First-principles data

C8P4S3 in Cm by r2SCAN+rVV10 -> enthalpy of formation -0.1 eV atom⁻¹
FeCsO2 in #9 by PBE+U -> maximum local magnetic moment 3.56 μ_B, μ0M 0.00 T, FM stabilisation energy against the most favourable competing order -394 meV per magnetic atom [observed: FeCsO2 (Pbca): ordered moment 3.9 μB (for Fe, neutron powder diffraction)]